Simulation summary

RuN2 (space group Pnnm) was studied in TM, where its density of electronic states g(E) within roughly 0.4 eV on either side of the Fermi level equals 0.452 states/eV per atom.

Within DFT-r2SCAN, K2NaLiZn2O4 (space group Cm, #8) (cell parameters taken from Rb2NaLiZn2O4) (remark: without LO-TO splitting) is found to have a highest phonon wavenumber at q = 0 (without LO–TO splitting) of 587 cm-1.

Experimentally, VRu (Pm-3m) has a volume of 13.50 Å³/atom (diffraction). Within HISS, VRu (space group Cmmm, #65) is found to have a volume of 13.1 Å3/atom.

Experimentally, unstrained Cu2HgI4 (I-42m) has a = 6.067, c = 12.227 Å (298 K, powder neutron diffraction). Experimentally, unstrained Cu2HgI4 (tetragonal (red), I-42m) has a density of 6.116 g/cm³. Within DFT-HSE06, β-Cu2HgI4 (space group I-42m, #121) (uniaxial [001] strain of +1.5%) is found to have a lattice parameter along the a axis of 6.146 Å, a c lattice constant of 12.81 Å, a density of 5.736 g/cc, a mean distance to the closest neighbouring atom of 2.673 Å, a shortest I–X distance (X in the first shell) of 2.645 Å and a maximum distance from I to its first-shell neighbors of 2.837 Å.

Within DFT-HSE06, Cd2Hg2SeTe3 (space group R3m) (remark: doubtful: the gap is so narrow that the bands may be inverted) is found to have an electron effective mass of 0.03 m0.

Measurements on SiC (3C (zinc blende), F-43m) find a highest zone-centre phonon of 797.5 cm⁻¹ (292 K, FTIR reflectance). Within GFN1-xTB (tight binding), SiC (space group P42/mnm, #136) (remark: without LO-TO splitting) is found to have a highest phonon wavenumber at q = 0 (without LO–TO splitting) of 764 cm-1.

Within DFT-PBEsol, KB2TaO6 (space group R-3) is found to have a total (electronic + ionic) dielectric constant of 10.6.

TaNb3C2N2 (space group P-6m2, #187) was studied in PET-OMat-S (machine-learned potential), where its single-crystal elastic constant C44 equals 123.9 GPa, its Poisson's ratio νH in the Hill approximation equals 0.288, its polycrystalline longitudinal sound velocity equals 7.215 km/s, its transverse sound velocity vt of the polycrystalline aggregate equals 3.940 km/s and its Debye temperature from elastic constants equals 586.5 K.

Within DFT-r2SCAN, MgZnK2F6 (space group Fm-3m, #225) (remark: doubtful) is found to have a hole effective mass (harmonic mean over directions) of 4.832 m0.

Hf4GaAlN2 (space group P-6m2, #187) was studied in DFT-PBEsol, where its ΔEf equals -1.20 eV atom⁻¹.

EuInAlGe2 (space group P3m1, #156) was studied in DFT-r2SCAN, where its spin polarization ratio near the Fermi energy equals 83.26 %, its GH equals 34.43 GPa, its E_Hill equals 85.75 GPa, its single-crystal elastic constant C11 equals 113.0 GPa, its single-crystal elastic constant C12 equals 37.39 GPa and its single-crystal elastic constant C13 equals 31.14 GPa.

Y2ZrP3 (space group I4/mmm, #139) (+0.5% (001) biaxial strain) was studied in PET-OMat-S (machine-learned potential), where its lowest Γ-point phonon frequency excluding acoustic modes (imaginary reported as negative) equals 101.2 cm-1.

Sr4SnTe5 (space group I4/mmm, #139) (uniaxial [001] strain of -1.5%) was studied in DD-RSH-CAM, where its theoretical band gap equals 1.23 eV.

spinel MgIn2O4 (space group Fd-3m) was studied in DFT-HSE06, where its volume equals 12.8 Å3/atom.

Within DFT-r2SCAN, Sr3Lu2Ag2O5Se2 (space group I4/mmm) is found to have a hole effective mass (harmonic mean over directions) of 0.786 m0.

Within r2SCAN+D3(BJ)+SOC, NbTiN2 (space group Pmc21, #26) is found to have a ΔEf of -1.50 eV atom⁻¹.

MgHgSe2 (space group C2/m, #12) was studied in DFT-PBEsol, where its volume equals 24.1 Å3/atom.

Within DFT-r2SCAN, Ba6Sr2MgCa3 (space group Imm2, #44) (uniaxial [100] strain of -0.75%) is found to have a strain energy per atom of 0.166 meV per atom and a σ (uniaxial, tension positive) of -0.118 GPa.

Within DFT-PBEsol, V3Al (space group P4/mmm) is found to have an electrical resistivity at 300 K of 32.3 micro-ohm cm.

Within DFT-PBEsol, HfW2TiSi4 (space group Pm, #6) is found to have a ΔEf of -0.46 eV atom⁻¹.

Within r2SCANh, RbLaPbF6 (space group P3, #143) is found to have a theoretical band gap of 6.50 eV.

RaSrSeTe (space group R3m) (on the lattice of BaSrSeTe) was studied in DFT-PBEsol, where its lowest Γ-point phonon frequency excluding acoustic modes (imaginary reported as negative) equals 74.45 cm-1.

La4N3 (space group Pm-3m, #221) was studied in DFT-HSE06, where its theoretical band gap equals 0.00 eV.

MgZn2As2 (space group P-3m1, #164) was studied in DFT-PBEsol (remark: without LO-TO splitting), where its highest phonon wavenumber at q = 0 (without LO–TO splitting) equals 235 cm-1.

Within PET-OMAD-S (machine-learned potential), ZrSi3Ge4 (space group R3m) is found to have a volume of 22.6 Å3/atom.

Within HSE12, Ta2W2S7Se (space group P3m1, #156) is found to have a density of electronic states g(E) within roughly 0.4 eV on either side of the Fermi level of 0.320 states/eV per atom.

Within TM, HfZrTi2N4 (space group Cmmm, #65) is found to have a volume of 10.8 Å3/atom.

InGaBP3 (space group P3m1, #156) (uniaxial [0001] strain of -2%) was studied in DFT-PBEsol, where its average transverse strain equals 0.536 %.

SnSi5As8 (space group Pm) was studied in mTASK, where its theoretical band gap equals 0.00 eV.

Measurements on AgAlTe2 (I-42d) find a volume of 29.31 Å³/atom (diffraction). Within DFT-HSE06, AgAlTe2 (space group Pmn21) is found to have a volume of 31.1 Å3/atom.

Within DFT-PBEsol, NiAs-type IrSn (under an applied pressure of 1.5 GPa) is found to have a lowest Γ-point phonon frequency excluding acoustic modes (imaginary reported as negative) of 107.0 cm-1.

Experimentally, VSe2 (P-3m1) has a = 3.352 Å. 1T-VSe2 (space group P-3m1) was studied in r2SCAN+D3(BJ), where its lattice parameter along the a axis equals 3.401 Å, its c lattice constant equals 6.081 Å, its density equals 5.694 g/cc, its mean distance to the closest neighbouring atom equals 2.489 Å, its shortest Se–X distance (X in the first shell) equals 2.489 Å and its maximum distance from Se to its first-shell neighbors equals 2.489 Å.